compound, symmetry, system, theory, remark, result, measured
trigonal C5NbSi4, P3m1, -, PBEsol+DMFT, -, long-time d-shell moment in the paramagnet (maximum over sites) 0.139 Bohr magnetons; largest unscreened (instantaneous) d-shell local moment 1.632 Bohr magnetons; QP mass enhancement 1.076, -
monoclinic Os2S5, C2/m, -, DFT-r2SCAN, -, first-shell ⟨d⟩ at the S site 2.343 Å, -
Ta2Nb2NiPd, P4mm, -, DFT-PBEsol, -, crystal density 12.43 g/cm³; mean NN distance 2.691 Å; mean Pd–neighbor distance (14 nearest neighbors) 2.884 Å; mean Ni–neighbor distance (14 nearest neighbors) 2.857 Å, -
beta1-AlCu3, Fm-3m, "[001] axis strained by +2%, remaining dimensions unchanged", DFT (LDA), without LO-TO splitting, highest-frequency Γ mode without LO–TO splitting 290 cm^-1, -
monoclinic Bi3La3Lu2Sb3Y, Cm, -, PET-OMAD-S (machine-learned potential), -, volume 31.9 Å³/atom, -
monoclinic CoSiTl, P21/m, -, DFT-PBEsol, -, volume 16.2 Å³/atom, -
orthorhombic Co2Si2TaTi, Amm2, -3.6% (010) biaxial strain, DFT-r2SCAN, -, volume 12.8 Å³/atom, -
monoclinic K2Pd2PtTe4, C2/m, -, DFT (LDA), doubtful: it relaxed to a cell whose proportions differ from the given one's by over 8%, ΔH_mix relative to K2Pt3Te4 (Fmmm) and K2Pd3Te4 (Fmmm) 0.950 meV per atom, -
orthorhombic NiO4Ta, F222, fixed FeTaO4 cell, DFT-r2SCAN, -, "mean NN distance 1.976 Å; ⟨dNN⟩ (Ni site, 6-fold coordination) 2.014 Å", -
cubic CaCr4MnSe8, F-43m, +1% axial strain in the [111] direction, DFT-r2SCAN, without LO-TO splitting, highest-frequency Γ mode without LO–TO splitting 287 cm^-1, -
orthorhombic AlIrRhTa, Pmmm, -, MACE-MPA-0 (machine-learned potential), -, heat of formation -0.65 eV/atom, -
triclinic BrCaCl5MgTl2, P1, under an applied pressure of 4 GPa, DFT-r2SCAN, -, theoretical E_gap 4.05 eV, -
alpha-tin monosulfide, -, -1.2% (010) biaxial strain, mBEEF, -, theoretical minimum direct energy gap 1.431 eV, "unstrained SnS (orthorhombic puckered-layer (Pmcn), Pnma): smallest direct gap = 1.28 eV (300 K, polarized reflection/transmission)"
tetragonal CaCl2Cs2I2, I4/mmm, -1.5% axial strain in the [100] direction, DFT-PBEsol, -, total (electronic + ionic) dielectric constant 6.7, -
Y2Ag2Se3S, Cm, -, r2SCAN+D3(BJ), -, "mean high-frequency relative permittivity 6.776; n_avg (long-wavelength limit, mean over directions) 2.603", -
InAl2N3, P-3m1, +0.8% uniaxial strain along [11-20], SG4, -, theoretical E_gap 2.47 eV, -